Calculated properties

| Crystal | Symmetry | Case | Method | Remark | Result | experimental value |
|---|---|---|---|---|---|---|
| Ta2NbVO10 | Pm | - | PBEsol | doubtful: it includes the strain energy of another functional's geometry | energy of formation -2.71 eV/atom | - |
| Hf2ZrTiO8 | C222 | +3.6% biaxial strain in the (001) plane | PBEsol | - | energy relative to the unstrained cell 19.21 meV/atom; mean in-plane stress, positive in tension 6.503 GPa | - |
| Au$_5$Ag$_6$Sn$_3$ | P3m1, no. 156 | - | SevenNet-0 (machine-learned potential) | - | energy of formation 0.04 eV/atom | - |
| FeNbSe4 | P-6m2 | - | r2SCAN | - | net moment 0.45 μB/atom | - |
| Pb$_2$ZrTaO$_6$ | P4/mmm, no. 123 | at 4 GPa | r2SCAN | - | calculated band gap 0.00 eV | - |
| ordered Cd$_{0.5}$Hg$_{0.5}$S | P3m1, no. 156 | - | PBEsol | - | lowest optical phonon at the zone centre (negative if imaginary) 32.71 cm⁻¹ | - |
| Ru2Cl3Br3 | Amm2 | (001) in-plane biaxial strain of +2.4% | BLYP | - | density of states within about 0.2 eV of the Fermi level 0.816 states/eV per atom | - |
| AlB$_2$N$_3$ | P6$_3$/mmc, no. 194 | - | rev-vdW-DF2 | - | calculated band gap 2.33 eV | - |
| cubic perovskite barium lithium fluoride | - | - | PBE | - | lattice constant a 4.036 Å; density 5.085 g/cm³; mean distance to the nearest neighbour 2.185 Å | a = 3.995 Å, density = 5.2 g/cm³ |
| Ti$_3$MoCo$_8$ | R3m, no. 160 | - | PBEsol | - | energy of formation -0.25 eV/atom | - |
| ordered WS$_{1.75}$Se$_{0.25}$ | P3m1, no. 156 | - | PBE+D3(BJ) | - | lattice constant a 3.168 Å; lattice constant c 24.41 Å; density 8.130 g/cm³; mean distance to the nearest neighbour 2.419 Å; shortest distance from Se to its first shell of neighbours 2.522 Å; longest distance from Se to its first shell of neighbours 2.522 Å | - |
| aluminium antimonide | I$\bar{4}$m2, no. 119 | - | HSEsol | - | calculated band gap 0.00 eV | AlSb (zincblende, F-43m): band gap = 1.62 eV |
| ordered In$_{0.5}$Ga$_{0.5}$Se | - | two-dimensional crystal | PBEsol+D3 | doubtful | ionization energy 5.80 eV | - |
| ScInGa$_2$O$_6$ | Cm, no. 8 | +3% equibiaxial strain in (001) | PBE | - | mean electron mass 0.30 m_e | - |
| TiWCN | P3m1 | -2% uniaxial strain along [0001] | PBEsol | - | net moment 0.00 μB/atom | - |
| RbCa$_2$AsSe | I$\bar{4}$m2, no. 119 | - | r2SCAN | - | mean electron mass 0.30 m_e | - |